Calculated properties

[PET-OMAD-S (machine-learned potential)] ordered Sn1.5Si1.5C2 [Imm2, no. 44] (remark: without LO-TO splitting): top optical phonon = 875 cm-1
[MACE-MPA-0 (machine-learned potential)] AlCo3Mn2 [P-3m1, no. 164] (remark: without LO-TO splitting): top optical phonon = 338 cm-1
[hybrid DFT (HSE06)] ZnCrTi2 [P4/mmm, no. 123] (remark: without LO-TO splitting): top optical phonon = 331 cm-1
[MACE-MPA-0 (machine-learned potential)] Li5AgCu [Imm2] (remark: without LO-TO splitting): top optical phonon = 371 cm-1
[DFT (PBEsol)] Re5Sc [C2/m, no. 12] (remark: without LO-TO splitting): top optical phonon = 319 cm-1
[hybrid DFT (HSE06)] Co2PtSc [P4/mmm, no. 123] (remark: without LO-TO splitting): top optical phonon = 262 cm-1
[MACE-MPA-0 (machine-learned potential)] Zn2Cd2TeS3 [Cm, no. 8] (remark: without LO-TO splitting): top optical phonon = 278 cm-1
[DFT (PBEsol)] Ca3Cu2Cd2P4 [P-3m1] (remark: without LO-TO splitting): top optical phonon = 284 cm-1
[SevenNet-l3i5 (machine-learned potential)] Sn2CdBaO6 [R32, no. 155] (remark: without LO-TO splitting): top optical phonon = 694 cm-1
[MACE-MPA-0 (machine-learned potential)] Sn2Cd4STe5 [P3m1, no. 156] (remark: without LO-TO splitting): top optical phonon = 163 cm-1
[PET-MAD-S 1.6 (machine-learned potential)] Cd4Sn4SeSTe6 [P-1, no. 2] (remark: without LO-TO splitting): top optical phonon = 145 cm-1
[hybrid DFT (HSE06)] AlMo5 [Cmmm] (remark: without LO-TO splitting): top optical phonon = 326 cm-1
[PET-OMat-S (machine-learned potential)] Sn4Ag2Pd [R-3m, no. 166] (remark: without LO-TO splitting): top optical phonon = 174 cm-1
[PET-OMat-S (machine-learned potential)] Al4CoPt5 [P4/mmm, no. 123] (remark: without LO-TO splitting): top optical phonon = 329 cm-1
[DFT (PBEsol)] InNiMg5 [P4/mmm, no. 123] (remark: without LO-TO splitting): top optical phonon = 281 cm-1
[PET-OMat-S (machine-learned potential)] BaSr2Ag4 [Immm] (remark: without LO-TO splitting): top optical phonon = 124 cm-1
[PET-OMat-S (machine-learned potential)] CuCoVNb5 [Pmm2, no. 25] (remark: without LO-TO splitting): top optical phonon = 289 cm-1
[PET-MAD-S 1.6 (machine-learned potential)] Co4AsP3O4 [Cm] (remark: without LO-TO splitting): top optical phonon = 693 cm-1
[MACE-MPA-0 (machine-learned potential)] AgCoW2Nb4 [R-3m, no. 166] (remark: without LO-TO splitting): top optical phonon = 191 cm-1
[DFT (r2SCAN)] Ag3Pt [Pm-3m, no. 221] (remark: without LO-TO splitting): top optical phonon = 177 cm-1
[DFT (PBEsol)] Ag3GaTe4 [I-42m] (remark: without LO-TO splitting): top optical phonon = 196 cm-1
[DFT (PBEsol)] GaNiMn2N [P4/mmm, no. 123] (remark: without LO-TO splitting): top optical phonon = 673 cm-1
[DFT (r2SCAN)] BaGe4O9 [P321], +1.6% biaxial strain in the (11-20) plane (remark: without LO-TO splitting): top optical phonon = 902 cm-1
[PET-OMAD-S (machine-learned potential)] WNb6 [R-3, no. 148] (remark: without LO-TO splitting): top optical phonon = 193 cm-1
[hybrid DFT (HSE06)] ordered Ba3Mg0.5Hg0.5 [I4/mmm, no. 139] (remark: without LO-TO splitting): top optical phonon = 145 cm-1
[PET-OMat-S (machine-learned potential)] Cu3Pd4Ta2 [C2/m, no. 12] (remark: without LO-TO splitting): top optical phonon = 210 cm-1
[PET-OMat-S (machine-learned potential)] zirconium orthogermanate [P-4m2, no. 115] (remark: without LO-TO splitting): top optical phonon = 682 cm-1; vs experiment: ZrGeO4 (I41/a): highest zone-centre phonon = 802 cm⁻¹ (powder, Raman spectroscopy)
[DFT (PBEsol)] Ti2N2Se [P63/mmc] (remark: without LO-TO splitting): top optical phonon = 590 cm-1
[DFT (PBEsol)] Zn3Mg2S4Se [I-4m2, no. 119] (remark: without LO-TO splitting): top optical phonon = 396 cm-1
[MACE-MPA-0 (machine-learned potential)] W8NbTa2 [C2/m, no. 12] (remark: without LO-TO splitting): top optical phonon = 237 cm-1
[PET-MAD-S 1.6 (machine-learned potential)] Rh7Ir [Fm-3m, no. 225] (remark: without LO-TO splitting): top optical phonon = 234 cm-1
[DFT (PBEsol)] Hg5BeTe6 [P3m1, no. 156] (remark: without LO-TO splitting): top optical phonon = 448 cm-1